Calculated properties

monoclinic Mg2GeO4 (No. 12) / GGA-PBEsol / static permittivity: 20
H-type La2Si2O7, -0.8% [010] uniaxial strain / r2SCAN meta-GGA / static permittivity: 14
halite (NaCl), +1.5% isotropic strain within the (110) plane / GGA-PBEsol / static permittivity: 6 [experiment: unstrained NaCl (NaCl type, Fm-3m): static permittivity 5.77]
hexagonal magnesium platinum oxide MgPtO3 (No. 182) / r²SCAN+D3(BJ) / static permittivity: 11
MgCd2ZnSe4 (P-42m) / GGA-PBEsol (remark: doubtful) / static permittivity: 10
monoclinic scandium lanthanum selenide ScLaSe3 (No. 11) / GGA-PBEsol (remark: doubtful) / static permittivity: 23
cubic lithium zinc titanium oxide Li2ZnTi3O8 (No. 198), (001) biaxial strain, ε_∥ = +1.6%, ε_⊥ = 0 / r2SCAN meta-GGA / static permittivity: 36 [experiment: unstrained Li2ZnTi3O8 (alloy, P4332): static permittivity 26.8 (Hakki-Coleman microwave resonator)]
rhombohedral scandium aluminum gallium nitride Sc2Al2GaN5 (No. 166) / GGA-PBEsol / static permittivity: 34
NaSb3O4Br2 (Amm2) / GGA-PBEsol / static permittivity: 32
monoclinic GeSi3O8 (No. 10) / GGA-PBEsol / static permittivity: 11
monoclinic scandium indium aluminum oxide ScInAl2O6 (No. 8), keeping the InGaAl2O6 lattice / r2SCAN meta-GGA / static permittivity: 14
cubic NaSrGeNbO6 (No. 216) / GGA-PBEsol / static permittivity: 33
orthorhombic InAl3SbAs3 (No. 25) / GGA-PBEsol (remark: doubtful) / static permittivity: 14
4H-GeC, uniaxial strain ∥ [0001]: -4.5%, transverse dimensions constant / r2SCAN meta-GGA / static permittivity: 10
tetragonal lithium uranium oxide Li4UO5 (No. 87) / N12 / static permittivity: 17
trigonal indium gallium aluminum nitride InGa2Al3N6 (No. 156), -2.25% isotropic strain within the (0001) plane / GGA-PBEsol (remark: doubtful) / static permittivity: 10
rhombohedral potassium indium iodide KInI3 (No. 146) / GGA-PBEsol (remark: doubtful) / static permittivity: 17
tetragonal Ac2HfN2Se2 (No. 139) / GGA-PBEsol (remark: doubtful) / static permittivity: 138
tetragonal LiCdBN2 (No. 119) / GGA-PBEsol / static permittivity: 9
willemite-II Si3N4, +0.5% isotropic strain within the (001) plane / GGA-PBEsol / static permittivity: 10 [experiment: unstrained Si3N4 (phase not stated): static permittivity 7 (microwave)]
rhombohedral indium fluoride InF3 (No. 167), +0.75% isotropic strain within the (0001) plane / GGA-PBEsol / static permittivity: 6
monoclinic lithium cadmium indium selenide LiCdInSe3 (No. 8) / GGA-PBEsol (remark: doubtful) / static permittivity: 10
α-La2WO6, -0.75% isotropic strain within the (001) plane / GGA-PBEsol / static permittivity: 21
LiBi4Sb3O14 (C2/c) / r²SCAN+D3(BJ) / static permittivity: 29